Simulation summary

| crystal | symmetry | system | method | atomic volume [A^3/atom] | experiment |
|---|---|---|---|---|---|
| wurtzite SZn | - | +0.5% uniaxial strain parallel to [0001] | PBEsol | 19 | unstrained SZn (P63mc): volume 19.81 Å³/atom (diffraction) |
| AlB2-type B2Sc | - | - | PBEsol | 10 | volume 10.08 Å³/atom (diffraction) |
| Hf3ZrN4 | P4/mmm | - | PBEsol | 11 | - |
| L12 Al3Sc | Pm-3m | under an applied pressure of 2.5 GPa | PBEsol | 16 | - |
| wurtzite AlN | P63mc | -1% biaxial strain in the (0001) plane | PBEsol | 10 | unstrained AlN (P63mc): volume 10.43 Å³/atom (diffraction) |
| Ba2HfO4 | I4/mmm | - | PBEsol | 16 | - |
| shandite Ni3S2Sn2 | - | - | LDA | 15 | volume 16.25 Å³/atom (diffraction) |
| breithauptite (NiSb) | P6_3/mmc | -3% uniaxial strain parallel to [0001] | SevenNet-l3i5 (machine-learned potential) | 17 | unstrained NiSb (P63/mmc): volume 17.28 Å³/atom (diffraction) |
| A15 GaMo3 | - | - | PET-OMat-S (machine-learned potential) | 15 | volume 15.06 Å³/atom (65 K, diffraction) |
| rock-salt OZn | - | - | PBE | 10 | OZn (P63mc): volume 11.90 Å³/atom (293 K, diffraction) |
| CdTe2Zn | P-4m2 | - | PBE | 33 | - |
| hcp Re | P6_3/mmc | biaxially strained by -2.4% in the (0001) plane | PET-OMAD-S (machine-learned potential) | 14 | unstrained Re (P63/mmc): volume 14.71 Å³/atom (diffraction) |
| C | Fd-3m | at 8 GPa | PBE | 6 | C (Fd-3m) at ambient pressure: volume 5.67 Å³/atom (293 K, diffraction) |
| Al2C2TiW3 | P3m1 | - | PET-OMat-S (machine-learned potential) | 13 | - |
| IrO2 | P4_2/mnm | biaxially strained by -2.4% in the (001) plane | BLYP | 11 | unstrained IrO2 (P42/mnm): volume 10.68 Å³/atom (diffraction) |
| LaPb3 | Pm-3m | - | PBEsol | 29 | volume 30.16 Å³/atom (diffraction) |
| AgAlCu | F-43m | - | SevenNet-0 (machine-learned potential) | 17 | - |
| Sc2AlN3 | I4/mmm | - | PET-OMAD-S (machine-learned potential) | 10 | - |
| PtRuSi2Ti | I-4m2 | - | PBE | 15 | - |
| LiBaF3 | Pm-3m | +2% uniaxial strain along [001] | PET-OMat-S (machine-learned potential) | 13 | - |
| InN2Sc | P-4m2 | biaxially strained by +0.5% in the (001) plane | PBE | 15 | - |
| theta-Al2Cu | I4/mcm | - | LDA | 14 | volume 14.96 Å³/atom (diffraction) |
| antifluorite Rb2S | Fm-3m | -1.6% biaxial strain in the (001) plane | PBEsol | 36 | unstrained Rb2S (Fm-3m): volume 37.31 Å³/atom (diffraction) |
| B1 NZr | - | +0.5% uniaxial strain parallel to [110] | PBEsol | 12 | unstrained NZr (Fm-3m): volume 11.99 Å³/atom (diffraction) |